First-principles data

Within PBE, Bi2O3 in Pnma is found to have an E_form of -1.15 eV per atom. Measurements on Bi2O3 (monoclinic, P21/c) find a formation enthalpy of -574 kJ/mol, or -1.19 eV/atom (298 K).

CsRbWO4 in Pnma was studied in HSEsol, where its theoretical smallest direct band-gap energy E_g,dir equals 6.35 eV and its crystallographic density D_x equals 5.18 g cm⁻³.

Within r²SCAN+rVV10, NaYCl4 in Imma is found to have an E_form of -2.50 eV per atom.

Li2Mg3(CN2)3(N3)2 in C2/m was studied in r²SCAN+rVV10, where its theoretical energy gap equals 3.47 eV.

HoO(OH) in P63mc was studied in HSE06 (remark: 4f levels left out), where its theoretical smallest direct band-gap energy E_g,dir equals 6.04 eV.

PtSbTe in P213 was studied in PBE, where its volume per atom equals 24.4 Å3/atom.

Within r²SCAN+rVV10, Cs2RbYbCl5 in P4/mmm is found to have a crystallographic density D_x of 3.58 g cm⁻³, a formation energy with respect to competing phases of 36 meV/atom and a cohesive energy of the solid of 3.69 eV per atom.

ordered Cs0.5Rb0.5AuCl3 in I-4m2 was studied in HSE06, where its theoretical energy gap equals 0.84 eV.

Within r2SCAN, KNaHgTe2 in I-4m2 is found to have a magnetic moment per atom of 0.00 μ_B/atom.

Within r2SCAN, Ta4B15 in P-6m2 is found to have a magnetic moment per atom of 0.00 μ_B/atom.

Within HSE06, LiSi2N3 in Pna21 is found to have a volume per atom of 9.5 Å3/atom.

TlLuF4 in Pmc21 was studied in HSE06, where its theoretical energy gap equals 4.56 eV.

Within HSE06, Tl2HgSnSe4 in I-42m is found to have a theoretical energy gap of 1.13 eV. Experiment gives it a band gap of 1.26 eV.

Nd2CoPtO6 in P21/c was studied in r²SCAN+U (remark: 4f levels left out), where its theoretical smallest direct band-gap energy E_g,dir equals 2.32 eV.

KLiSnTe2 in Pnma was studied in r²SCAN+rVV10, where its E_form equals -0.83 eV per atom.

Within r2SCAN, EuAl2Si2 in P-3m1 (remark: the magnetic order is undecided) is found to have a magnetic moment per atom of 1.38 μ_B/atom. When it is measured, the saturation moment per atom is 1.4 μB (single crystal, in a saturating field, 2 K, SQUID magnetisation).